Computed values

We ran PBE+D3(BJ) on TaTi3Se8 [P-3m1, #164] and found that its lattice constant a is 3.472 Å, its lattice constant c is 23.70 Å, its density is 6.418 g/cm³, its mean distance to the nearest neighbour is 2.554 Å, its shortest distance from Ta to its first shell of neighbours is 2.600 Å and its longest distance from Ta to its first shell of neighbours is 2.600 Å.
We ran PBEsol on Ag2NiSn [Pm] and found that its shortest distance from Sn to its first shell of neighbours is 2.618 Å and its longest distance from Sn to its first shell of neighbours is 3.039 Å.
As measured, GaAs (F-43m) has a highest zone-centre phonon of 268.2 cm⁻¹ (far-infrared ellipsometry). When zinc-blende gallium arsenide [F-43m, #216] is calculated with LAK (remark: without LO-TO splitting), the highest zone-center phonon is 259 cm⁻¹.
When an ultrathin sheet of germanium selenide is calculated with HSE06, the ionization energy is 4.80 eV.